Cd5SSe4 (R3m) ((001)-plane biaxial strain: +2%) was studied in DFT-HSE06, where its calculated direct band gap equals 1.525 eV.
AlBP2 (P3m1) was studied in PBE+D3, where its cell volume per atom equals 16 Å3/atom.
InGaO2 (P-6m2) was studied in PBE+D3(BJ), where its cell volume per atom equals 15 Å3/atom.
Hg4GeS6 (Cc) (+1.5% biaxial strain in (001), no Poisson relaxation) was studied in DFT-PBE, where its mean nearest-neighbour distance equals 2.421 Å, its d_min(Ge–first shell) equals 2.218 Å and its maximum first-shell bond length around germanium equals 2.257 Å.
4H-Ag (P63/mmc) (sheared by +1.5% between the [0001] and [11-20] axes) was studied in EAM (force field), where its ΔE vs. the undeformed cell equals 0.282 meV atom⁻¹ and its shearing stress (τ) equals 0.349 GPa.
rhombohedral β-CuCNS was studied in PBE+D3, where its directionally averaged hole effective mass (harmonic mean) equals 0.674 m0.
cubic Na2MoO4 (+1% uniaxial deformation along [001]) was studied in rev-vdW-DF2, where its directionally averaged hole effective mass (harmonic mean) equals 5.470 m0.
Within DFT-PBE, WMoRu6 (P-6m2) ((11-20)-plane biaxial strain: -3%) is found to have a cell volume per atom of 14 Å3/atom.
NiCu (Cmmm) was studied in MACE-MPA-0 (machine-learned potential), where its formation energy from the elements equals 0.1 eV per atom.
Zr2TiN3 (P2/m) was studied in DFT (LDA), where its calculated band gap Eg equals 0.0 eV.
SnCaHf2O6 (Amm2) (fixed SnSrHf2O6 cell) was studied in vdW-DF, where its calculated direct band gap equals 3.374 eV.
Within PET-OMat-S (machine-learned potential), Mg6SnAs (Amm2) is found to have a formation energy from the elements of -0.1 eV per atom.
Within r2SCAN+D3(BJ), Ba2C (R-3m) (on the lattice of Ba2N) is found to have a calculated band gap Eg of 0.0 eV.
TiAu4 (I4/m) was studied in DFT-PBE, where its cell volume per atom equals 17 Å3/atom.
GaAs (P63mc) (fixed InAs cell) was studied in GFN1-xTB (tight binding), where its Hill-averaged shear modulus GH equals 22.94 GPa, its E_VRH equals 53.01 GPa, its elastic stiffness constant C11 equals 58.08 GPa, its elastic stiffness constant C12 equals 12.02 GPa, its elastic stiffness constant C13 equals 6.96 GPa and its elastic stiffness constant C33 equals 62.60 GPa. In the lab, unstrained GaAs (F-43m) shows a shear modulus of 46.6 GPa and a Young's modulus of 119 GPa (single crystal).
Within DFT-PBEsol, ZrWMo4N6 (P3m1) (under an applied pressure of 8 GPa) is found to have an electronic density of states near the Fermi level (within about 0.4 eV) of 0.402 states/eV per atom.
Sn5Ge11 (Pm) was studied in PET-OMat-S (machine-learned potential), where its cell volume per atom equals 28 Å3/atom.
Within DFT-PBEsol, rock-salt LiI (remark: without LO-TO splitting) is found to have a highest optical phonon frequency at Γ of 161 cm^-1. Experimentally, LiI (Fm-3m) has a highest zone-centre phonon of 144 cm⁻¹ (film, far-infrared transmission).
Within GW (G0W0 from PBE), HfZr3O8 (P-4m2) (-3% uniaxial deformation along [110]) is found to have a calculated band gap Eg of 5.6 eV.
Y2RuAlO6 (Fm-3m) was studied in DFT-PBEsol, where its calculated band gap Eg equals 0.0 eV.
Within DFT-PBEsol, ZnSbS (Pnma) is found to have a formation energy from the elements of -0.2 eV per atom.
A two-dimensional crystal of GaTe (fixed GaSe cell) was studied in HSE06@PBE, where its ionization potential equals 4.8 eV.
Within rVV10, Sn4S2TeSe (Pm) is found to have a frequency of the lowest Γ-point optical mode (negative values denote imaginary frequencies) of 29.59 cm^-1.
Ti2CdPb (Pmmm) was studied in DFT-PBE, where its electronic density of states near the Fermi level (within about 0.4 eV) equals 0.919 states/eV per atom.
In4AlN5 (C2/m) ((001)-plane biaxial strain: -2%) was studied in MACE-MPA-0+D3(BJ) (machine-learned potential), where its cell volume per atom equals 12 Å3/atom.
tetragonal ZrO2 (under an applied pressure of 5 GPa) was studied in DFT-PBEsol (remark: without LO-TO splitting), where its highest optical phonon frequency at Γ equals 665 cm^-1. Experimentally, ZrO2 (tetragonal, P42/nmc) at ambient pressure has a highest zone-centre phonon of 648 cm⁻¹ (powder, Raman spectroscopy).
Within DFT (LDA), Pb2BiTaO6 (Amm2) is found to have a calculated direct band gap of 1.935 eV.
Within DFT-HSE06, Sr2HfZrO6 (I4/m) ((001)-plane biaxial strain: -0.8%) is found to have a calculated direct band gap of 5.573 eV.
LiRhZn2 (Fm-3m) was studied in PET-OMAD-S (machine-learned potential), where its cell volume per atom equals 13 Å3/atom.
CaY6Li (P-6m2) was studied in PET-OMAD-S (machine-learned potential), where its elastic stiffness constant C44 equals 13.41 GPa.
Within DFT-PBEsol, HfGe2SiO8 (Pm) is found to have a cell length a of 4.465 Å, a b of 2.919 Å, a c-axis lattice parameter of 8.996 Å, a density ρ of 6.796 g/cm³, a mean nearest-neighbour distance of 1.870 Å and an angle between the a and c axes of the conventional cell of 90.58 deg.
HfWSe5 (I4mm) was studied in PET-MAD-S 1.6 (machine-learned potential) (remark: without LO-TO splitting), where its highest optical phonon frequency at Γ equals 313 cm^-1.